With SevenNet-l3i5 (machine-learned potential), we obtain for PtPd6Au [Fm-3m] a V/N of 15.7 Å³ per atom.
Calculations on ScY2N3 [Immm] with AM05 yield a V/N of 13.4 Å³ per atom.
Calculations on GaAlSc2N4 [R3m] with r²SCAN yield a ρ_calc of 4.986 g/cc, an avg. NN distance rNN of 2.144 Å, a unit-cell parameter a of 3.064 Å, a c-axis lattice parameter of 29.81 Å and a ⟨d⟩ from the Al site to its 6 NNs of 2.099 Å.
With optB86b-vdW, we obtain for Li4OBr2 [I4/mmm] a computed Eg of 4.65 eV.
Calculations on In3Se2S2 [C2/m] with PET-OMat-S (machine-learned potential) yield a V/N of 24.9 Å³ per atom.
Calculations on Ga3InTe3S [P3m1] (at 0.5 GPa) with r2SCAN+D3(BJ) yield a unit-cell parameter a of 4.013 Å, a c-axis lattice parameter of 16.58 Å, a ρ_calc of 5.306 g/cc, an avg. NN distance rNN of 2.561 Å, a shortest In–X distance (X in the first shell) of 2.555 Å and a distance from indium to the furthest atom in its first coordination sphere of 2.608 Å.
With HSE06, we obtain for K3Rb3TeS2Se3 [R3] (+1.5% uniaxial strain along [1-100], other dimensions held) a computed Eg of 1.80 eV.
With PET-OMat-S+D3(BJ) (machine-learned potential), we obtain for ZrW2O8 (zirconium tungstate) [P-3m1] (remark: doubtful: the cell is unstable against strain in DFT) a B0 of 38 GPa. In the lab, ZrW2O8 (P213) shows a bulk modulus of 104.3 GPa (0 K, resonant ultrasound).
With HSE06, we obtain for MoPt [Pmma] (-2.4% biaxial strain in the (010) plane) a computed Eg of 0.00 eV.
Calculations on AlInY4 [P-6m2] (on the lattice of Sc4InAl) with HSE06 yield a density of electronic states g(E) within roughly 0.2 eV on either side of the Fermi level of 0.958 states/eV per atom.
Calculations on LiTaN2 [I-42d] with PET-MAD-S 1.6+D3(BJ) (machine-learned potential) yield a lowest zone-center optical phonon frequency (negative if imaginary) of 162.8 1/cm, a mean phonon thermal conductivity κph at a temperature of 300 K of 14.41 W m⁻¹ K⁻¹, a lattice thermal conductivity perpendicular to the c axis at 300 K of 11.62 W m⁻¹ K⁻¹, a lattice thermal conductivity in the c direction at 300 K of 19.99 W m⁻¹ K⁻¹ and an isotopically pure lattice thermal conductivity κ_pure at 300 K, averaged over x, y and z of 14.45 W m⁻¹ K⁻¹.
Calculations on AlGa3N4 [P-43m] (+0.8% uniaxial strain along [001]) with r²SCAN yield a ρ_calc of 5.414 g/cc, an avg. NN distance rNN of 1.916 Å, a shortest N–X distance (X in the first shell) of 1.893 Å, a distance from nitrogen to the furthest atom in its first coordination sphere of 1.953 Å and an average strain perpendicular to the loading direction of -0.280 %.
With r²SCAN, we obtain for W2V2CN3 [Pmm2] an electrical resistivity at 300 K of 35.5 uOhm cm.
Calculations on Hf2TiRh [P4/mmm] with PBEsol yield an elastic tensor component C33 of 190.5 GPa, an elastic tensor component C44 of 71.86 GPa, a polycrystalline Poisson's ratio ν (Hill average) of 0.329, a longitudinal sound speed in the polycrystalline material of 4.347 km s⁻¹, a transverse acoustic velocity vT in polycrystalline form of 2.195 km s⁻¹ and a Debye temperature (elastic) of 280.5 K.
With HSE06, we obtain for ZnSrBaSb2 [Cmc21] a computed Eg of 0.82 eV.
With PBEsol, we obtain for NiMoTi2 [Fm-3m] a density of electronic states g(E) within roughly 0.2 eV on either side of the Fermi level of 0.532 states/eV per atom, an average Fermi velocity of 3.456 10⁵ m/s, a direction-averaged ωp of 3.702 eV and a ρ0λ averaged over transport directions of 14.21 10⁻¹⁶ Ω m².
Calculations on Mg2Zn2SSe3 [P3m1] with SevenNet-0 (machine-learned potential) yield a V/N of 24.4 Å³ per atom.
With HSE06, we obtain for Sn2AsS [R-3m] (-3.6% uniaxial strain along [11-20]) a lowest zone-center optical phonon frequency (negative if imaginary) of -62.87 1/cm.
Calculations on orthorhombic barium titanate (+3% shear strain between [010] and [001]) with PBEsol yield a strain energy of 0.841 meV per atom and a shearing stress (τ) of 0.732 GPa.
Calculations on Ni5V [Cmmm] with N12 yield a density of electronic states g(E) within roughly 0.4 eV on either side of the Fermi level of 1.115 states/eV per atom.
Calculations on Ga2Te5 (digallium pentatelluride) [I4/m] (+0.75% uniaxial strain along [100]) with HSE06 yield a computed Eg of 1.65 eV. As measured, Ga2Te5 (I4/m) has a smallest direct gap of 1.36 eV (film, optical absorption corrected for scattering).
With HSE06, we obtain for SnP3 (tin triphosphide) [Pmm2] a computed Eg of 0.00 eV.
With WC, we obtain for Cd4PbTe4Se [Imm2] (remark: doubtful: it includes the strain energy of another functional's geometry) an E_form of -0.33 eV/atom.
With LDA, we obtain for NbBiBa2O6 [C2/m] (+1.6% uniaxial strain along [001]) a computed Eg (direct) of 2.020 eV. Measurements on NbBiBa2O6 (double perovskite, R-3) find a smallest direct gap of 3.24 eV (film, UV-vis transmission and reflection).
With PET-OMat-S (machine-learned potential), we obtain for ScLaAsTe [R3m] an arithmetic mean of the Voigt and Reuss shear moduli of 38.98 GPa, a VRH-averaged elastic modulus E of 96.97 GPa, an elastic tensor component C11 of 101.2 GPa, an elastic tensor component C12 of 35.35 GPa, an elastic tensor component C13 of 43.97 GPa and an elastic tensor component C33 of 123.7 GPa.
With PBEsol, we obtain for Al2CuAgTe4 [I-42m] a B0 of 54 GPa.
Calculations on ZnCd4O5 [I4] with PBEsol yield a B0 of 142 GPa.
With HSE06, we obtain for Ga3La2Ca [P4/mmm] (-1.2% uniaxial strain along [001]) a density of electronic states g(E) within roughly 0.2 eV on either side of the Fermi level of 0.554 states/eV per atom.
Calculations on Ti2TaSi3C6 [P3m1] with rMS-RPBEl yield an E_form of -0.07 eV/atom.
Calculations on Pd2ScAl2 [C2/m] with LDA yield a V/N of 16.1 Å³ per atom.
Calculations on CN [Pnnm] with B3LYP (remark: without LO-TO splitting) yield a highest optical phonon frequency at Γ of 1360 1/cm. Experimentally, CN (Pbca) has a highest zone-centre phonon of 2340 cm⁻¹ (20 K, Raman spectroscopy).
With r2SCAN+D3(BJ), we obtain for GaInBP3 [P3m1] (-3% uniaxial strain along [0001]) a computed Eg of 0.35 eV.